Calculated properties

* W2Mo (P-3m1): DFT-PBE (remark: without LO-TO splitting) highest Γ-point phonon frequency 224 1/cm
* LaBiSc2O6 (P-3m1): DFT-PBE average electron effective mass 0.53 m₀
* HfTiGeSi3 (C2), -2.4% biaxial strain in the (010) plane, other dimensions held: DFT-PBE calculated band-gap energy 0.00 eV
* Mo2S3Se, sheet: DFT-PBE (remark: doubtful) conduction band minimum below the vacuum level 3.94 eV
* K4ZnP2 (R-3m): DFT-PBE calculated band-gap energy 1.06 eV
* Cs2AgBiBr6 (Fm-3m), -0.75% uniaxial strain along [111]: DFT-PBEsol (remark: without LO-TO splitting) highest Γ-point phonon frequency 176 1/cm; vs experiment: Cs2AgBiBr6 (Fm-3m): highest zone-centre phonon 177 cm⁻¹ (by Raman spectroscopy, on a single crystal)
* InGa5N6 (Cm), +3% uniaxial strain along [100]: PBE+D3(BJ) average electron effective mass 0.13 m₀
* ZrSnSe4, 2D sheet, +0.5% uniaxial strain in its plane, at right angles to a shortest lattice vector: DFT-PBEsol a 3.704 Å, unit-cell parameter b 6.732 Å, average distance from each atom to its closest neighbor 2.685 Å, distance between the outermost atomic planes 3.193 Å, d_min(Zr–first shell) 2.674 Å, first-shell Zr bond distance (max.) 2.718 Å
* Hg4Sn2S5Te (P3m1), at 1 GPa: DFT (LDA) cell volume per atom 21.5 Å^3/atom
* CuBiPCl (P3m1): PBE+D3(BJ) E_f -0.19 eV per atom
* Sr3P2As4I4 (P3m1): PET-OMAD-S (machine-learned potential) (remark: doubtful: it relaxed to a cell whose proportions differ from the given one's by over 8%; without LO-TO splitting) highest Γ-point phonon frequency 375 1/cm
* wolframite-type MgWO4, -2% biaxial strain in the (010) plane: DFT-PBEsol (remark: doubtful) hole conductivity effective mass (directional harmonic mean) 3.173 m₀